LiIr3 (Imm2): theory against experiment

### Volume
| source | value | notes |
|---|---|---|
| PBE | 13.88 Å³/atom | calculated |
| PET-OMat-S (machine-learned potential) | 13.87 Å³/atom | calculated |
| PBEsol | 13.46 Å³/atom | calculated |
| r2SCAN | 13.59 Å³/atom | calculated |
| experiment | 13.57 Å³/atom | diffraction |